First-principles data

HSE06+D3(BJ) run on C12H32N2O9 (C2) finished: calculated smallest direct gap = 6.955 eV
RS-DDH run on SrCaO4 (C2) finished: calculated smallest direct gap = 6.704 eV
DFT (r2SCAN) run on ScGe3O6H3 (R3m), at 3 GPa finished: calculated smallest direct gap = 2.413 eV
hybrid DFT (HSE06) run on ordered AlP0.5Sb0.5 (I-42d), -1.6% uniaxial strain along [100] finished: calculated smallest direct gap = 1.865 eV, hole effective mass (harmonic mean over directions) = 0.305 mₑ, strain energy E_s = 1.474 meV per atom, stress along the uniaxial loading direction (positive for tension) = -1.176 GPa
HISS run on ordered Y2S0.5Te2.5 (C2/m) (remark: doubtful) finished: calculated smallest direct gap = 0.635 eV
evGW@r2SCAN run on CaAgAuSiTe3Se (P1) finished: calculated smallest direct gap = 2.266 eV
CAM-B3LYP run on In2GaPAs2 (Pm) finished: calculated smallest direct gap = 2.954 eV, optical transition energy (median) = 7.030 eV
PBE0 run on Li2Ba2PBi (P-6m2) finished: calculated smallest direct gap = 1.798 eV
SG4 run on MgB2GeN4 (I-42m) finished: calculated smallest direct gap = 3.065 eV
WC run on LaScAl2O6 (P-3m1) finished: calculated smallest direct gap = 3.741 eV
hybrid DFT (HSE06) run on MoO3 (Cmcm), +1% uniaxial strain along [100] finished: calculated smallest direct gap = 1.880 eV; vs expt.: MoO3 (orthorhombic alpha-MoO3, Pnma): smallest direct gap = 3.2 eV (nanostructure, diffuse reflectance spectroscopy)
DFT (LDA) run on alpha-PbO2-type MgH2, -0.8% uniaxial strain along [010] finished: calculated smallest direct gap = 3.364 eV
hybrid DFT (HSE06) run on ZrMo2O8 (P-3m1), at 1.5 GPa finished: calculated smallest direct gap = 4.570 eV
hybrid DFT (HSE06) run on ordered ZnSe0.5S0.5 (P-4m2) finished: calculated smallest direct gap = 2.679 eV, hole effective mass (harmonic mean over directions) = 0.370 mₑ
hybrid DFT (HSE06) run on Pb3ZnS4 (R-3m) finished: calculated smallest direct gap = 0.950 eV, hole effective mass (harmonic mean over directions) = 0.201 mₑ
DFT (LDA) run on Pb2ScBiO6 (Fm-3m) finished: calculated smallest direct gap = 2.322 eV
DFT (PBEsol) run on LiAgB2S4 (I-4), +2.25% shear strain between [110] and [001] finished: calculated smallest direct gap = 2.318 eV
HSE06+D3 run on AlGa3Te3Se (Cm), -1% biaxial strain in the (001) plane finished: calculated smallest direct gap = 1.715 eV, strain energy E_s = 1.892 meV per atom, average in-plane stress (tensile positive) = -1.005 GPa
DSH run on BaZnO2 (P3_121), -2.4% biaxial strain in the (10-10) plane, other dimensions held finished: calculated smallest direct gap = 5.376 eV
rev-vdW-DF2 run on La4SiGeBr4 (P2/m), +3.6% shear strain between [100] and [010] finished: calculated smallest direct gap = 0.247 eV
WC run on Sr3Ge2O7 (I4/mmm) finished: calculated smallest direct gap = 2.050 eV
hybrid DFT (HSE06) run on Cs2Sr2PAs (P4mm) finished: calculated smallest direct gap = 1.921 eV, G_VRH = 8.78 GPa, polycrystalline Young's modulus (Hill) = 22.90 GPa, second-order elastic constant C11 = 39.28 GPa, second-order elastic constant C12 = 5.79 GPa, second-order elastic constant C13 = 13.15 GPa
HSE06@PBE run on BaSrZr2O6 (Amm2) finished: calculated smallest direct gap = 5.465 eV
PBEsol+D3 run on BSe (R-3m), at 3 GPa finished: calculated smallest direct gap = 2.796 eV
PBE0 run on Pb2ZrTiO6 (Pmm2), +0.75% biaxial strain in the (001) plane finished: calculated smallest direct gap = 4.345 eV
hybrid DFT (HSE06) run on Cu2ZnBr2I2 (P1) finished: calculated smallest direct gap = 2.889 eV, hole effective mass (harmonic mean over directions) = 0.784 mₑ, G_VRH = 10.67 GPa, polycrystalline Young's modulus (Hill) = 27.22 GPa, Poisson's ratio (Hill) = 0.276, longitudinal acoustic velocity (polycrystalline average) = 2.658 km s⁻¹
evGW0@r2SCAN run on Hf2Te3SCl4 (Cm) finished: calculated smallest direct gap = 2.127 eV
HSE06+D3(BJ) run on Zr4SnS10 (C2/m) finished: calculated smallest direct gap = 1.776 eV
GW (G0W0@r2SCAN) run on Cs3SF (Pm-3m) finished: calculated smallest direct gap = 3.799 eV
PBEsol0 run on Zn3S2Se (P-4m2) finished: calculated smallest direct gap = 3.393 eV
hybrid DFT (HSE06) run on LiCa2AgCl6 (R3), at 1.5 GPa finished: calculated smallest direct gap = 5.375 eV, optical transition energy (median) = 10.91 eV
PBE0 run on Bi2Te3 (P-3m1), -2% biaxial strain in the (0001) plane finished: calculated smallest direct gap = 1.808 eV; vs expt.: unstrained Bi2Te3 (R-3m): smallest direct gap = 0.18 eV